MoSeTe in P6₃mc, no. 186, +0.5% biaxial strain in the (0001) plane
functional: B3PW91
calculated band gap: 1.4 eV

WZ indium monophosphide
functional: revPBE+D3(BJ)
calculated band gap: 0.9 eV
measured: InP (P63mc): band gap = 1.42 eV (nanostructure, 300 K, photoluminescence)

lithium indate in P4/nmm, no. 129, +0.75% biaxial strain in the (001) plane
functional: GW (G0W0 from PBEsol)
calculated band gap: 2.6 eV
measured: LiInO2 (I41/amd): optical gap = 4.0 eV (from a Tauc plot, at an unstated temperature, by diffuse reflectance, on a powder)

gallium monoarsenide, -1% biaxial strain in the (001) plane
functional: PBE0@PBE
calculated band gap: 1.5 eV
measured: unstrained GaAs (sphalerite, F-43m): band gap = 1.42 eV (298 K)

layered perovskite Li₂La₂Ti₃O₁₀, at 16 GPa
functional: HSE06
calculated band gap: 3.2 eV
measured: Li2La2Ti3O10 (I4/mmm) at ambient pressure: band gap = 3.64 eV (powder)

PbBrI in P3m1, no. 156, +1.6% biaxial strain in the (0001) plane, other dimensions held
functional: r2SCANh
calculated band gap: 3.3 eV

CdZnS₂ in P3m1, no. 156
functional: HSE06@PBE
calculated band gap: 2.5 eV

Ba₂TiSnO₆ in P4/mmm, no. 123, +2% biaxial strain in the (110) plane
functional: SCAN
calculated band gap: 2.6 eV

boron subphosphide in R3̄m, no. 166
functional: GLLB-SC
calculated band gap: 3.6 eV
measured: band gap = 3.4 eV (rhombohedral, 298 K, indirect)

hafnium titanate in P4/mmm, no. 123, on the lattice of HfZrO4
functional: GW (G0W0 from PBE)
calculated band gap: 2.5 eV
measured: HfTiO4 (orthorhombic, Pbcn): optical gap = 3.42 eV (film, annealed, indirect allowed transition, XPS Hf:Ti 0.38:0.62, optical absorption)

PtCu₃Sn₄ in P2/m, no. 10
functional: PBE
calculated band gap: 0.0 eV

AlPSe₂Te₂, 2D slab, on the lattice of AlVSe2Te2
functional: HSEsol
calculated band gap: 0.0 eV